rock-salt LiI, biaxially strained by -0.75% in the (001) plane | DFT (LDA) (remark: doubtful) | average electron effective mass 0.57 m0
c-BN, biaxially strained by +1% in the (111) plane | RPBE | average electron effective mass 0.39 m0
MgCdZnTe3 [P3m1] | TASK | average electron effective mass 0.17 m0
ordered Ga0.5Al0.5P [P-4m2], +2% equibiaxial strain in (001), other strain components zero | WC (remark: doubtful) | average electron effective mass 0.26 m0
GeC [R-3m], -1.2% uniaxial strain along [0001] | GFN1-xTB (tight binding) | average electron effective mass 0.16 m0
GaB2N2P [P3m1], on the lattice of AlB2N2P | DFT-PBEsol | average electron effective mass 0.40 m0
B2NP [P-4m2], biaxially strained by -0.5% in the (001) plane | DFT (LDA) (remark: doubtful) | average electron effective mass 0.32 m0
Cd2TiSnO6 [R3] | DFT-PBEsol | average electron effective mass 0.32 m0
MgPbSe2 [R-3m] | DFT-PBEsol | average electron effective mass 0.24 m0
antifluorite Li2Te | GLLB-SC | average electron effective mass 0.36 m0
ordered Cs0.5Rb0.5H [P4/mmm] | DFT-r2SCAN | average electron effective mass 0.49 m0
TiSiC2 [P3m1], [0001] axis strained uniaxially by +1% | DFT-PBEsol (remark: doubtful) | average electron effective mass 0.27 m0
ordered Sn0.5Si0.5O2 [I-4], with the lattice vectors of GeSiO4 | DFT-PBE | average electron effective mass 0.56 m0
CuAu-ordered Ga0.5Al0.5N [P-4m2], +2.4% equibiaxial strain in (001), other strain components zero | DFT (LDA) | average electron effective mass 0.25 m0
cubic SrF2 [Fm-3m], biaxially strained by +1.5% in the (110) plane | DFT-PBEsol | average electron effective mass 0.51 m0
ZnS [F-43m], with the lattice vectors of ZnSe | rSCAN | average electron effective mass 0.17 m0; vs experiment: unstrained ZnS (F-43m): electron mass = 0.2 m_e (infrared cyclotron resonance in pulsed fields)
stishovite (SiO2) [P42/mnm], -1.2% uniaxial strain along [110] | GLLB-SC | average electron effective mass 0.46 m0; vs experiment: SiO2 (amorphous): electron mass = 0.5 m_e (film, tunnelling effective mass, thermally grown thin oxide, Fowler-Nordheim tunnelling)
GaBPSb [P3m1], biaxially strained by +1% in the (0001) plane | DFT-PBEsol (remark: doubtful) | average electron effective mass 0.32 m0
ordered CdS0.5Se0.5 [P-4m2], biaxially strained by -2.4% in the (001) plane | DFT-PBEsol | average electron effective mass 0.07 m0
ordered K1.75Na0.25S [P-43m] | DFT (LDA) | average electron effective mass 0.34 m0
CdHgS2 [P-4m2] | DFT-PBEsol (remark: doubtful: the gap is so narrow that the bands may be inverted) | average electron effective mass 0.03 m0
rhombohedral GeTe | DFT-r2SCAN | average electron effective mass 0.19 m0
rutile SnO2 [P42/mnm], biaxially strained by -1% in the (001) plane | DFT-PBE | average electron effective mass 0.17 m0; vs experiment: unstrained SnO2 (P42/mnm): electron mass = 0.3 m_e (density-of-states)
ordered Sc0.5Ga0.5N [R-3m] | r2SCAN+rVV10 | average electron effective mass 0.52 m0
NaCl-type BaTe, biaxially strained by +1% in the (001) plane | WC (remark: doubtful) | average electron effective mass 0.35 m0
SiC [P3m1] | GFN1-xTB (tight binding) | average electron effective mass 0.60 m0; vs experiment: SiC (α, P63mc): electron mass = 0.6 m_e (averaged effective mass)
ordered Mg0.5Zn0.5Se [P3m1] | revPBE | average electron effective mass 0.14 m0
GaBAsSb [R3m] | DFT (LDA) | average electron effective mass 0.29 m0
cristobalite-like BPO4, biaxially strained by +1% in the (100) plane | DFT-PBEsol | average electron effective mass 0.58 m0
Ba2AlTaO6 [Fm-3m] | DFT-PBEsol | average electron effective mass 0.84 m0
CaZn2P2 [P-3m1] | DFT-PBEsol | average electron effective mass 0.32 m0
B6P [R-3m], biaxially strained by -1.2% in the (0001) plane | vdW-DF-C09 | average electron effective mass 0.38 m0